Calculated properties

triclinic Ag2 S1 Se3 Si1 Zn1 in P1 | r2SCAN meta-GGA | calculated bandgap energy 1.57 eV
rhombohedral Li1 Se2 V1 in R3m, +0.75% equibiaxial strain in (0001) | DFT-LDA (remark: doubtful) | conduction-band effective mass 1.10 m₀
orthorhombic Mo1 Rh5 Ru1 Ta1 in Pmm2, with the lattice vectors of TaMoRuCo5 | r2SCAN meta-GGA | average distance from each atom to its closest neighbor 2.545 Å | mean Rh-site bond distance (CN = 12) 2.568 Å
tetragonal Hf3 Ni2 Pd1 in P4/mmm | HSE06 hybrid DFT (remark: without LO-TO splitting) | maximum zone-center phonon frequency (no LO-TO splitting) 152 1/cm
orthorhombic Al1 Mg2 N4 Sb1 in Pmn2_1 | r2SCAN meta-GGA | volume per atom 12.5 Å^3/atom
cubic Laves phase yttrium dialuminide | MACE-MPA-0 (machine-learned potential) | volume per atom 20.4 Å^3/atom
Zr in Fm-3m | r2SCAN meta-GGA | volume per atom 23.3 Å^3/atom [experiment: Zr (Im-3m): volume = 23.72 Å³/atom (diffraction)]
tetragonal Bi4 Cl2 Ru1 in I4/m | r2SCAN+D3(BJ) | conduction-band effective mass 0.88 m₀
rhombohedral Ge1 Pt4 Te5 in R-3m, -1.2% equibiaxial strain in (11-20) | HISS | calculated bandgap energy 0.00 eV
cubic Ge6 Pt7 Ti4 in Im-3m, external pressure of 2.5 GPa | HSE06 hybrid DFT | magnetization M 0.45 μ_B/atom
tetragonal O2 Se2 Sr2 Zr1 in I4/mmm | DFT-LDA | volume per atom 19.3 Å^3/atom
monoclinic Se4 Ti1 Zr1 in C2/m | DFT (PBEsol) | volume per atom 23.4 Å^3/atom [experiment: Se4 Ti1 Zr1 (P2/m): volume = 23.13 Å³/atom (diffraction)]
rhombohedral In4 Se8 Sn1 in R3m, +3% [1-100] uniaxial strain, lateral dimensions fixed | r2SCAN meta-GGA | average distance from each atom to its closest neighbor 2.663 Å | shortest Sn–neighbor distance in the first coordination shell 2.651 Å | longest center-to-vertex distance in the Sn coordination polyhedron 2.880 Å
tetragonal Np1 Ru2 Si2 in I4/mmm | DFT-LDA | DOS near E_F (about ±0.2 eV) 2.324 states/eV per atom | spin polarisation in the vicinity of the Fermi level 75.30 % | max. atomic spin moment m_s 3.349 μ_B [experiment: ordered moment = 1.5 μB (for Np)]
tetragonal Co2 Ir12 Ni1 in I4/m | DFT (PBEsol) | volume per atom 13.4 Å^3/atom
Fe5Sn4Si in P4/mmm | WC | DOS near E_F (about ±0.2 eV) 0.637 states/eV per atom | max. atomic spin moment m_s 0.000 μ_B
orthorhombic B4 Co1 Fe4 Pd3 in Amm2 | r2SCAN meta-GGA | DOS near E_F (about ±0.4 eV) 0.478 states/eV per atom | spin polarisation in the vicinity of the Fermi level -45.68 % | max. atomic spin moment m_s 2.973 μ_B
Zr2S in P63/mmc, at 7.5 GPa | r2SCAN+SOC | DOS near E_F (about ±0.2 eV) 0.379 states/eV per atom
tetragonal Cu2 Mn1 Te4 Zn1 in P-42m | DFT (PBEsol) (remark: not the ground state) | formation energy -0.11 eV/atom
tetragonal C1 Fe2 La1 Zn2 in P4/mmm, with the lattice vectors of LaRu2Zn2C | r2SCAN meta-GGA | C44 67.85 GPa | max. atomic spin moment m_s 2.654 μ_B
orthorhombic Fe5 Mn1 Pt2 in Pmmm | DFT (PBEsol) | DOS near E_F (about ±0.2 eV) 0.969 states/eV per atom | spin polarisation in the vicinity of the Fermi level -30.40 % | max. atomic spin moment m_s 3.120 μ_B
tetragonal Al5 Co4 Rh1 in P4/mmm | MS-B86bl (remark: doubtful) | DOS near E_F (about ±0.2 eV) 0.429 states/eV per atom
trigonal Co8 Ir1 Ni1 in P3m1 | PET-OMat-S (machine-learned potential) | lowest optical-branch frequency at the BZ center (negative for an imaginary mode) 42.86 1/cm
tetragonal Cd2 Ge1 In1 Sr1 in I4mm | DFT (PBEsol) | volume per atom 24.6 Å^3/atom